DFT results

formula & space group & case & method & mean atomic volume [Å^3/atom] & lab value \\
\hline
Gd2Cu2Tl & P4/mbm & - & r²SCAN & 21.8 & - \\
HeHf36 & P-6m2 & no spin & r²SCAN & 21.9 & - \\
CsPbIBr2 & Pnma & - & r²SCAN+rVV10 & 39.5 & - \\
InSb2Te4 & R-3m & - & r²SCAN+rVV10 & 31.7 & - \\
YPd2Al & P63/mmc & - & r²SCAN & 18.7 & - \\
Al2Te3 & R-3m & - & r²SCAN+D4 & 27.5 & - \\
Ag3Au3In & P63/m & - & r²SCAN & 17.9 & - \\
PdCuH & P4/nmm & - & r²SCAN & 9.9 & - \\
Sr2VN3 & C2/c & - & r²SCAN+rVV10 & 15.8 & - \\
Sc3P2Se & P-3m1 & - & r²SCAN & 19.3 & - \\
Mg4Hg11MnSe16 & I-42m & - & r²SCAN+rVV10 & 27.9 & - \\
Zn2AlO2N & Pca21 & - & r²SCAN & 11.3 & - \\
Ti3AlC2 & P63/mmc & - & r²SCAN & 12.7 & - \\
Zr3NbC2N2 & R-3m & - & r²SCAN & 12.1 & - \\
Hf2Ta3Si4 & P41212 & - & r²SCAN & 16.2 & - \\
HfZrO4 & P21 & - & r²SCAN & 11.3 & - \\
AgHg2BS4 & I-42m & - & r²SCAN & 20.9 & - \\
α-LiAlO2 & R-3m & no spin & r²SCAN & 8.0 & LiAlO2 (P41212): volume 10.43 Å³/atom (345 K, diffraction) \\
Ca7BeZr12O32 & Cm & - & r²SCAN & 14.3 & - \\
Pb2HgO2F2 & C2/m & - & HSE06+D3 & 18.5 & - \\
Y2Pt2O7 & Fd-3m & - & r²SCAN+rVV10 & 11.9 & - \\
Ag40ZrSi7O32 & Cm & - & r²SCANh & 14.3 & - \\
NiSb7As24Te48 & P1 & - & r²SCAN+rVV10 & 30.9 & - \\
Li2ZrN2 & P-3m1 & - & r²SCAN & 10.1 & - \\